Computed values

compound & symmetry & functional & atomic volume [Å³/atom] & lab value \\
\hline
SiGe$_{3}$O$_{8}$ & P2$_{1}$2$_{1}$2 & HSE06 hybrid DFT & 15.5 & - \\
Bi$_{2}$Sb$_{4}$O$_{8}$BrCl & I4/mmm & DFT-LDA & 16.0 & - \\
Cs2AgAuF6 & I4/mmm & HSE06 hybrid DFT & 20.5 & - \\
Cu$_{2}$SnS$_{3}$ & Imm2 & SevenNet-l3i5 (machine-learned potential) & 20.5 & Cu2SnS3 (Cc): volume = 20.11 Å³/atom (diffraction) \\